DFT results

tin lead silicide Sn₂PbSi (R3m, #160), (112̄0) face, film 6.7 angstroms in thickness by r²SCAN => work function 4.77 eV
ordered Hf₀.₅Ti₀.₅Se₂ (C2/m, #12), nanosheet, 2-layer stack by LDA => work function 5.59 eV
intermetallic LiRuGa₂ (110) (Fm3̄m, #225), film 8.6 angstroms in thickness by GGA-PBE => work function 4.23 eV
B27 titanium monosilicide (010), film 9.1 angstroms in thickness by LDA => work function 3.92 eV
CaN2 (I4/mmm), (100) surface, 8.9 Å film by r²SCAN+D4 => work function 2.48 eV
bcc indium metal (110), film 15.8 angstroms in thickness by GGA-PBE => work function 3.90 eV [measured: In (I4/mmm): work function = 4.12 eV]
intermetallic NiAl₂ (001) (Immm, #71), film 4.0 angstroms in thickness by LDA => work function 4.03 eV
gallium(III) antimonide (GaSb) (I4̄m2, #119), (100) face, film 16.3 angstroms in thickness by PBEsol+D3(BJ) => work function 4.31 eV [measured: GaSb (F-43m): work function = 4 eV (single crystal, (100) face, p-type)]
Ta₃Ge₅Si (001) (C2, #5), film 20.3 angstroms in thickness by r²SCAN => work function 4.51 eV
MnP-type vanadium(II) sulfide (100), film 8.8 angstroms in thickness by GGA-PBEsol => work function 4.87 eV
alpha-nickel monosulfide (112̄0) (P6₃/mmc, #194), film 6.8 angstroms in thickness by LDA => work function 5.00 eV
hexagonal tantalum disilicide (0001), film 13.1 angstroms in thickness by vdW-DF2 => work function 4.18 eV [measured: TaSi2 (P6222): work function = 4.71 eV (298 K)]